Formula	Symmetry	Theory	Volume [Å³/atom]	measured
C₇H₁₄MnO₁₂	P1̄	r²SCAN+U+rVV10	9	-
Al₃Zr₂Hf₂	P6/mmm	r²SCAN	19	-
InNi₂Gd₂	Cmmm	r²SCAN	21	-
PmSeO₃Cl	Pnma	r²SCAN	20	-
Sc₂YTe₄	Cmcm	r²SCAN+rVV10	29	-
Sn₉K₄	P2₁/c	r²SCAN	39	volume = 37.56 Å³/atom (293 K, diffraction)
SrTlNaCl₆	P3̄1c	r²SCAN+rVV10	28	-
Cr₂Li₅N₅	P1̄	r²SCAN	10	-